{"compound": "Ti3Cu", "space_group": "P4/mmm", "system": "(110) surface, 4.0 Å film", "method": "r2SCAN+rVV10", "DOS near E_F (about ±0.2 eV) [states/eV per atom]": 1.212}
{"compound": "Sc4In2AlN7", "space_group": "Imm2", "system": "v_N (q = 0) defect (site 1 of 7), 28-atom cell, from the pure elements", "method": "r2SCAN+D3(BJ)", "E_f [eV]": 3.56}
{"compound": "KRhSe2", "space_group": "R3m", "system": "(11-20) surface, 9.6 Å film", "method": "GGA-PBEsol", "γ_surf [J m-2]": 0.73}
{"compound": "WPdAu3", "space_group": "Cm", "method": "r²SCAN", "optical reflectance for 589 nm light [%]": 54.75, "refractive index at a wavelength of 589 nm": 4.113, "k at 589 nm": 3.196, "refractive index at a wavelength of 193 nm": 1.409, "k at 193 nm": 2.017}
{"compound": "Cs3RbK2Bi2", "space_group": "P3m1", "system": "F_i (q = 0) defect, 32-atom cell", "method": "r²SCAN", "remark": "doubtful", "DOS near E_F (about ±0.4 eV) [states/eV per atom]": 1.111}
{"compound": "CdInGaO4", "space_group": "Cm", "method": "HSE", "calculated max. energy gap near E_F [eV]": 2.022, "calculated ε(lowest unoccupied) − ε(highest occupied) [eV]": 2.022}
{"compound": "Mg7Pt2Au2", "space_group": "Imm2", "method": "DFT-LDA", "DOS near E_F (about ±0.4 eV) [states/eV per atom]": 0.325}
{"compound": "PtTe2", "space_group": "Pa-3", "system": "v_Te (q = 0) defect, 24-atom cell", "method": "GGA-PBEsol", "calculated ε(lowest unoccupied) − ε(highest occupied) [eV]": 0.000}
{"compound": "keatite (SiO2)", "space_group": "P43212", "system": "Se substituting for O (site 1 of 3), 1 in 24", "measured": "SiO2 (P3221): optical gap 8.5 eV (the onset of absorption, not the exciton's peak, at 80 K, by optical absorption, on a single crystal)", "method": "HSE", "calculated max. energy gap near E_F [eV]": 5.487, "calculated ε(lowest unoccupied) − ε(highest occupied) [eV]": 5.487}
{"compound": "MgAl4O7", "space_group": "C2/c", "system": "neutral Al interstitial, 48-atom cell, from the pure elements", "method": "GGA-PBEsol", "E_f [eV]": 4.30}
{"compound": "Sb8SeS5Te6", "space_group": "Cm", "method": "rev-vdW-DF2", "m_h* (harmonic average over directions) [mₑ]": 0.383, "ΔE_mix vs. R3m Sb4Se3Te3 and R3m Sb4S3Te3 [meV/atom]": -1.620}
{"compound": "PdZn5(010) surface", "space_group": "Amm2", "system": "8.4 Å film", "method": "r²SCAN", "DOS near E_F (about ±0.2 eV) [states/eV per atom]": 0.298}